Computed values

* GeTe in Pnma: r²SCAN+rVV10 ΔH$_{f}$ -0.01 eV atom⁻¹ [expt.: GeTe (R3m): formation enthalpy -49.6 kJ/mol (at 298 K)]